DFT results

Calculations on HfGe₃O₈ (P1̄) (P1̄ ordering, 41% unlike pairs) with r2SCAN meta-GGA yield a mean atomic volume of 10 Å3/atom.
With revTPSS, we obtain for Ru₃CoAl₄ (I4/mmm) ((110) biaxial strain, ε = +1.5%) an electronic density of states near the Fermi level (within about 0.2 eV) of 0.662 states/eV per atom.
Calculations on LaCrCl₂F₄ (I4/mmm) (FM ordering) with r2SCAN meta-GGA yield a mean atomic volume of 23 Å3/atom.
With DFT (PBEsol), we obtain for RbCaLuF₆ (P6̄) a computed bandgap energy of 7.0 eV.
Calculations on CaAu5Si2 (Immm) with r²SCAN+SOC yield an electronic density of states near the Fermi level (within about 0.2 eV) of 0.300 states/eV per atom.
Calculations on L12 TiPd₃ ((111) biaxial strain, ε = +2.4%) with mBEEF yield a mean atomic volume of 15 Å3/atom. When unstrained TiPd3 (Pm-3m) is measured, the volume is 13.94 Å³/atom (diffraction).
Calculations on SnPd4In (Cmmm) with rVV10 (remark: doubtful: it includes the strain energy of another functional's geometry) yield a ΔE_f of -0.4 eV per atom.
Calculations on ZrMn6GaPb5 (P-6m2) with HSE12s (remark: not the ground state) yield a computed bandgap energy of 0.0 eV.